{"formula": "tetragonal O3SrTi", "sg": "P4mm", "case": "P = 1.5 GPa", "xc": "PBEsol", "lattice constant a [Å]": 3.885, "lattice constant c [Å]": 3.888, "density [g/cm³]": 5.192, "mean distance to the nearest neighbour [Å]": 2.088, "shortest distance from Ti to its first shell of neighbours [Å]": 1.914, "longest distance from Ti to its first shell of neighbours [Å]": 1.974, "measured": "O3SrTi (Pm-3m) at ambient pressure: density 5.12 g/cm³ (293 K)"}
{"formula": "trigonal BaCa2S3", "sg": "P-3m1", "case": "same cell size and shape as BaSr2S3", "xc": "GW (G0W0@PBE)", "calculated band gap [eV]": 3.75}
{"formula": "cubic Cu3Se4Ta", "sg": "P-43m", "xc": "PBEsol", "energy of formation [eV per atom]": -0.48}
{"formula": "trigonal AsBGaN", "sg": "P3m1", "xc": "rev-vdW-DF2", "volume [Å³ per atom]": 14.2}
{"formula": "tetragonal Ba2O6RuTa", "sg": "P4/mmm", "xc": "MACE-MPA-0 (machine-learned potential)", "shear modulus (Hill average) [GPa]": 71.40, "Young's modulus (Hill average) [GPa]": 185.9, "elastic constant C11 [GPa]": 269.4, "elastic constant C12 [GPa]": 107.8, "elastic constant C13 [GPa]": 116.1, "elastic constant C33 [GPa]": 198.7}
{"formula": "AlN", "case": "freestanding sheet, uniaxially strained by -0.8% along a shortest lattice vector", "xc": "PBE", "electron affinity [eV]": 2.40}
{"formula": "hexagonal SeZn", "sg": "P63mc", "case": "same cell size and shape as ZnS", "xc": "Stillinger-Weber (force field)", "elastic constant C44 [GPa]": 66.14}
{"formula": "Na3AlP2", "sg": "C2/c", "case": "-4.5% biaxial strain in the (001) plane", "xc": "LDA", "hole mass (harmonic mean over directions) [m_e]": 1.220}
{"formula": "tetragonal Ge3Pb", "sg": "P-4m2", "xc": "PBEsol", "remark": "without LO-TO splitting", "top optical phonon [cm⁻¹]": 237}
{"formula": "Cd2Bi2S4IBr", "sg": "Cm", "case": "+3.6% biaxial strain in the (001) plane", "xc": "optB88-vdW", "hole mass (harmonic mean over directions) [m_e]": 1.258}
{"formula": "trigonal Al5BN5P", "sg": "P3m1", "case": "+1.6% strain applied along the [0001] axis", "xc": "PBEsol", "calculated band gap [eV]": 1.25}
{"formula": "cubic CaGeMg", "sg": "F-43m", "case": "-3% (111) biaxial strain", "xc": "PBEsol", "volume [Å³ per atom]": 24.3}
{"formula": "tetragonal InMn4Nd7Si12", "sg": "P4/m", "xc": "PBE", "lattice constant a [Å]": 10.47, "lattice constant c [Å]": 4.280}
{"formula": "S3SeTi2", "case": "freestanding sheet", "xc": "LDA", "calculated band gap [eV]": 0.24}
{"formula": "orthorhombic AuSn4", "sg": "Ccce", "case": "+1.2% strain applied along the [001] axis", "xc": "LDA", "lattice constant a [Å]": 6.468, "lattice constant b [Å]": 11.63, "lattice constant c [Å]": 6.471, "density [g/cm³]": 9.166, "mean distance to the nearest neighbour [Å]": 2.844, "shortest distance from Au to its first shell of neighbours [Å]": 2.844, "measured": "AuSn4 (Ccce): a = 6.547, b = 11.757, c = 6.496 Å (X-ray diffraction, on the paper's own axes); unstrained AuSn4 (η, PtSn4 type, Aea2): density 9.2 g/cm³"}
{"formula": "orthorhombic Ge2O6Sn", "sg": "C222", "xc": "PBE0@PBE", "calculated band gap [eV]": 5.13}
{"formula": "FIPb", "case": "freestanding sheet, isotropic in-plane strain of -0.75%", "xc": "PBE", "energy relative to the unstrained cell [meV/atom]": 0.830, "mean in-plane stress, positive in tension [N/m]": -0.443}
{"formula": "rhombohedral Bi2Te3", "sg": "R-3m", "xc": "PBE+D3", "calculated smallest direct gap [eV]": 0.218, "measured": "smallest direct gap 0.18 eV"}
{"formula": "monoclinic Ag2GaO8V3", "sg": "C2/m", "xc": "r2SCAN", "net moment [μB per atom]": 0.29}
{"formula": "tetragonal AlBIn2N4", "sg": "I-4", "case": "biaxially strained by +2% in the (001) plane, cell otherwise fixed", "xc": "PBEsol", "remark": "doubtful", "hole mass (harmonic mean over directions) [m_e]": 1.043}
{"formula": "hexagonal AlB5N6", "sg": "P-62m", "case": "+3% strain applied along the [1-100] axis", "xc": "r²SCAN+D3(BJ)", "lattice constant a [Å]": 4.604, "lattice constant c [Å]": 6.427, "density [g/cm³]": 2.371, "mean distance to the nearest neighbour [Å]": 1.482, "shortest distance from B to its first shell of neighbours [Å]": 1.415, "longest distance from B to its first shell of neighbours [Å]": 1.534}
{"formula": "cubic CuFeNi4S8", "sg": "F-43m", "xc": "revPBE", "density of states within about 0.4 eV of the Fermi level [states/eV per atom]": 0.576}
{"formula": "orthorhombic Co3Fe", "sg": "Cmmm", "case": "-1.2% (001) biaxial strain", "xc": "PBEsol", "longest distance from Co to its first shell of neighbours [Å]": 2.500, "strain normal to the (001) plane [%]": 0.921}
{"formula": "AlB3Sb4", "sg": "C2/m", "xc": "PET-OMat-S (machine-learned potential)", "remark": "doubtful: it includes the strain energy of another functional's geometry", "energy of formation [eV per atom]": 0.43}